First-principles data

[PBE] trigonal MoReP2 (P-3m1): N(E) within ~0.2 eV of E_F = 0.482 states/eV per atom, Voigt–Reuss–Hill shear modulus = 126.6 GPa, VRH-averaged elastic modulus E = 321.5 GPa, elastic constant C11 = 320.6 GPa, elastic constant C12 = 148.6 GPa, elastic constant C13 = 186.7 GPa
[PBEsol] tetragonal Ta3Mo3N4 (P4mm): N(E) within ~0.2 eV of E_F = 0.312 states/eV per atom
[r2SCAN] Ag3Cu3Sn2 (Pm), +3% uniaxial strain along [100] (remark: doubtful: the k-mesh, or the interpolation on it, may be too coarse): N(E) within ~0.2 eV of E_F = 0.259 states/eV per atom
[PBEsol] monoclinic TaMo2CN2 (Cm), -1.6% biaxial strain in the (100) plane: N(E) within ~0.2 eV of E_F = 0.291 states/eV per atom, strain energy = 13.30 meV/atom, mean biaxial stress (tension positive) = -13.04 GPa
[PBE] B2 CoFe (Pm-3m), +1% biaxial strain in the (001) plane: N(E) within ~0.2 eV of E_F = 0.719 states/eV per atom, average Fermi velocity = 3.830 10⁵ m/s, spin polarisation in the vicinity of the Fermi level = -56.40 %, largest single-site spin moment (m_max) = 2.788 Bohr magnetons, strain energy = 1.893 meV/atom, mean biaxial stress (tension positive) = 2.748 GPa [lab value: unstrained CoFe (ordered CsCl type, Pm-3m): ordered moment = 3.05 μB (for Fe, approximate)]
[r2SCAN] tetragonal Sn2CGe (P-4m2), at 6 GPa: N(E) within ~0.2 eV of E_F = 0.082 states/eV per atom
[GFN1-xTB (tight binding)] orthorhombic ZrWS2 (Pmm2) (remark: doubtful: it relaxed to a cell whose proportions differ from the given one's by over 8%): N(E) within ~0.2 eV of E_F = 0.829 states/eV per atom, average Fermi velocity = 2.160 10⁵ m/s
[PBE+D3(BJ)] trigonal PtTe2 (P-3m1): N(E) within ~0.2 eV of E_F = 0.420 states/eV per atom, Voigt–Reuss–Hill shear modulus = 42.54 GPa, VRH-averaged elastic modulus E = 106.8 GPa, elastic constant C11 = 164.7 GPa, elastic constant C12 = 53.47 GPa, elastic constant C13 = 46.36 GPa
[PBE] trigonal Sn2CdSeTe2 (P3m1) (remark: doubtful): N(E) within ~0.2 eV of E_F = 0.058 states/eV per atom
[AM05] VO2(R): N(E) within ~0.2 eV of E_F = 0.547 states/eV per atom, spin polarisation in the vicinity of the Fermi level = 83.21 %, largest single-site spin moment (m_max) = 0.802 Bohr magnetons
[PBEsol] monoclinic PdNi (C2/m): N(E) within ~0.2 eV of E_F = 1.593 states/eV per atom, average Fermi velocity = 2.284 10⁵ m/s, spin polarisation in the vicinity of the Fermi level = -77.99 %, largest single-site spin moment (m_max) = 0.846 Bohr magnetons
[PBEsol] α-Sn (Fd-3m): N(E) within ~0.2 eV of E_F = 0.068 states/eV per atom, Voigt–Reuss–Hill shear modulus = 22.16 GPa, VRH-averaged elastic modulus E = 56.53 GPa, elastic constant C11 = 62.45 GPa, elastic constant C12 = 31.70 GPa, elastic constant C44 = 28.31 GPa [lab value: C11 = 69 GPa (semiconducting form), C12 = 33 GPa (inelastic neutron scattering data), C44 = 36 GPa (gray tin (α), single crystal); Sn (I41/amd): shear modulus = 19 GPa (single crystal); Sn (β (tetragonal), I41/amd): Young's modulus = 44 GPa]
[PBEsol] AgCu4NiSn2 (Amm2), +1% biaxial strain in the (100) plane: N(E) within ~0.2 eV of E_F = 0.391 states/eV per atom, mean biaxial stress (tension positive) = 1.466 GPa
[LDA] tetragonal TiMoRu2N2 (P4mm): N(E) within ~0.2 eV of E_F = 0.774 states/eV per atom
[PBE] rhombohedral Ru4Co (R-3m), -1.2% biaxial strain in the (0001) plane: N(E) within ~0.2 eV of E_F = 1.259 states/eV per atom, spin polarisation in the vicinity of the Fermi level = -5.99 %, largest single-site spin moment (m_max) = 1.409 Bohr magnetons, strain energy = 8.096 meV/atom, mean biaxial stress (tension positive) = -8.358 GPa
[PBEsol] PbHgTe2 (R-3m): N(E) within ~0.2 eV of E_F = 0.355 states/eV per atom, average Fermi velocity = 7.162 10⁵ m/s
[LDA] hexagonal ReB2: N(E) within ~0.2 eV of E_F = 0.209 states/eV per atom
[GFN1-xTB (tight binding)] FeTi2S2Se2 (C2/m) (remark: doubtful: it relaxed to a cell whose proportions differ from the given one's by over 8%): N(E) within ~0.2 eV of E_F = 2.069 states/eV per atom
[PBEsol] monoclinic Mn2AlSb (P2_1), +2% uniaxial strain along [001], other dimensions held: N(E) within ~0.2 eV of E_F = 0.566 states/eV per atom, spin polarisation in the vicinity of the Fermi level = -32.65 %, largest single-site spin moment (m_max) = 2.502 Bohr magnetons
[PBEsol] Sr2Ga3Al5 (P2), at 2 GPa: N(E) within ~0.2 eV of E_F = 0.234 states/eV per atom
[PBE] hexagonal HfTiN2 (P-6m2), +2% uniaxial strain along [1-100], other dimensions held: N(E) within ~0.2 eV of E_F = 0.282 states/eV per atom, strain energy = 6.528 meV/atom, longitudinal stress in uniaxial tension (+) or compression (−) = 9.469 GPa
[WC] tetragonal Hf2Au (I4/mmm), +4.5% biaxial strain in the (001) plane, other dimensions held: N(E) within ~0.2 eV of E_F = 0.462 states/eV per atom, average Fermi velocity = 3.980 10⁵ m/s, strain energy = 72.62 meV/atom, mean biaxial stress (tension positive) = 11.68 GPa
[PBE] monoclinic BiVAs2Cl2 (Pm), on the lattice of LuVAs2Cl2: N(E) within ~0.2 eV of E_F = 0.527 states/eV per atom, spin polarisation in the vicinity of the Fermi level = 23.99 %, largest single-site spin moment (m_max) = 2.197 Bohr magnetons
[PBEsol] trigonal BaCd2Sb2 (P-3m1) (remark: doubtful): N(E) within ~0.2 eV of E_F = 0.034 states/eV per atom